DFT results

When pentlandite Co$_9$S$_8$ is calculated with MACE-MPA-0 (machine-learned potential), the volume per atom is 13.9 Å3/atom. Experimentally, it has a volume of 14.39 Å³/atom (diffraction).

We ran r2SCAN on Zn$_2$ScAu [#225] and found that its volume per atom is 16.1 Å3/atom.

When wurtzite GaP [P63mc] (-1% biaxial strain in the (10-10) plane) is calculated with CHGNet 0.3.0 (machine-learned potential), the volume per atom is 20.7 Å3/atom. Experiment gives unstrained GaP (F-43m) a volume of 20.24 Å³/atom (diffraction).

We ran LDA on Zr$_2$BiLiSe$_6$ [#25] (pressure: 0.5 GPa) and found that its volume per atom is 27.4 Å3/atom.

When ordered Mg$_{0.6}$Zn$_{0.4}$Se [#71] is calculated with MACE-MPA-0 (machine-learned potential), the volume per atom is 20.2 Å3/atom.

When Ni$_3$RuSi$_4$ [#6] is calculated with SevenNet-l3i5 (machine-learned potential), the volume per atom is 12.7 Å3/atom.

We ran rev-vdW-DF2 on PtSSe [#156] (P3m1 atomic arrangement with 20% mixed pairs) (remark: doubtful: it relaxed to a cell whose proportions differ from the given one's by over 8%) and found that its volume per atom is 20.2 Å3/atom.

When Mg2ZnO3 [P-3m1] (+2% biaxial strain in the (0001) plane) is calculated with revTPSS, the volume per atom is 9.8 Å3/atom.

When TiGeSi [#15] is calculated with BLYP, the volume per atom is 16.3 Å3/atom.

We ran PET-OMAD-S (machine-learned potential) on CoSbS [P213] (-1% uniaxial strain along [001]) and found that its volume per atom is 15.8 Å3/atom. In the lab, unstrained CoSbS (Pmn21) shows a volume of 17.15 Å³/atom (diffraction).

We ran LDA on NbGaO$_4$ [#115] and found that its volume per atom is 9.9 Å3/atom. Experimentally, NbGaO4 (C2) has a volume of 12.59 Å³/atom (diffraction).

When TiSnSr$_2$O$_6$ [#123] is calculated with BLYP, the volume per atom is 13.5 Å3/atom.